Q: What does PET-MAD-S 1.6 (machine-learned potential) give for FrLuSe2 (space group R-3m)?
A: The compression modulus is 34 GPa.

Q: What does PET-MAD-S 1.6 (machine-learned potential) give for PdPbF6 (space group R-3m)?
A: The second-order elastic constant C44 is 27.25 GPa, the Hill-averaged Poisson ratio is 0.352, the aggregate compressional wave velocity V_P is 3.779 km/s, the speed of sound (shear waves, polycrystal) is 1.804 km/s and the Debye temperature from elastic wave velocities is 254.1 K.

Q: What does r2SCAN meta-GGA give for Ag2GaS4Sc (space group I-4)?
A: The V/N is 22.8 Å3/atom.

Task: estimate the HISS result for CNRuTi3 (space group Amm2).
Answer: calculated energy band gap 0.00 eV

Task: estimate the WC result for CuNiP (space group F-43m).
Answer: V/N 12.4 Å3/atom

Task: estimate the DFT-LDA result for Sc2SeSn (space group R-3m).
Answer: second-order elastic constant C13 84.01 GPa, second-order elastic constant C33 114.2 GPa, second-order elastic constant C44 58.08 GPa, Hill-averaged Poisson ratio 0.391, aggregate compressional wave velocity V_P 4.381 km/s and speed of sound (shear waves, polycrystal) 1.853 km/s

Q: What does GGA-PBEsol give for AlAuS2 (space group C2/c) (+1.5% (001) biaxial strain) (remark: doubtful)?
A: The ε_s is 13.5.

Q: What does rev-vdW-DF2 give for BFSe (space group R3m) (remark: doubtful)?
A: The directionally averaged hole effective mass (harmonic mean) is 0.332 m_e.

Q: What does rev-vdW-DF2 give for Sn2Ge3SeTe4 (space group R3m)?
A: The calculated min. direct gap is 0.567 eV.

Q: What does GGA-PBEsol give for CeGa6Ir2La (space group Amm2) (-1% (001) biaxial strain)?
A: The V/N is 18.8 Å3/atom.

Task: estimate the PET-OMAD-S (machine-learned potential) result for CuH3Sr (space group Cmc21).
Answer: V/N 11.9 Å3/atom

Task: estimate the DFT-LDA result for MgRbSb (space group P4/nmm) (1 GPa) (remark: doubtful).
Answer: ε_s 11.6

Task: estimate the HSE06 hybrid DFT result for L12 MnNi3.
Answer: V/N 11.6 Å3/atom
Experiment gives it a volume of 11.60 Å³/atom (diffraction).

Task: estimate the GGA-PBEsol result for S3Se2Zn5 (space group Cm).
Answer: enthalpy of formation -0.76 eV atom⁻¹

Q: What does DFT-LDA give for HgMnS2 (space group P3m1)?
A: The enthalpy of formation is -0.23 eV atom⁻¹.

Q: What does AM05 give for AuIn2 (space group Fm-3m) (-0.8% uniaxial strain along [111]) (remark: without LO-TO splitting)?
A: The highest optical phonon frequency at Γ is 134 cm^-1.

Q: What does sX-LDA give for BrCl2Ga (space group C2/m) (3 GPa)?
A: The calculated min. direct gap is 4.598 eV.

Q: What does HSE06 hybrid DFT give for BaGa3Sn (space group I4mm)?
A: The DOS within ~0.2 eV of E_F is 0.221 states/eV per atom.

Task: estimate the rVV10 result for BrIIn2Se2 (space group Cm) (remark: doubtful: it relaxed to a cell whose proportions differ from the given one's by over 8%).
Answer: lowest zone-center optical phonon frequency (negative if imaginary) 21.01 cm^-1

Q: What does SCAN+rVV10 give for Mg2PbS3 (space group P-3m1)?
A: The calculated energy band gap is 1.45 eV.

Task: estimate the HSE06 hybrid DFT result for B11 CuTi ((100) in-plane biaxial strain of +2.4%, no out-of-plane cell relaxation).
Answer: DOS within ~0.2 eV of E_F 0.469 states/eV per atom, Fermi-surface average of v_F 4.583 10⁵ m/s, E_strain 14.91 meV/atom and half-trace of the in-plane stress tensor (compression negative) 6.578 GPa

Task: estimate the DFT-LDA result for TaCu3 (space group Fm-3m).
Answer: enthalpy of formation 0.10 eV atom⁻¹

Q: What does r2SCAN meta-GGA give for NbSe (space group P-6m2)?
A: The lowest zone-center optical phonon frequency (negative if imaginary) is 256.7 cm^-1.

Task: estimate the WC result for Ni2P (space group P-62m).
Answer: DOS within ~0.2 eV of E_F 0.620 states/eV per atom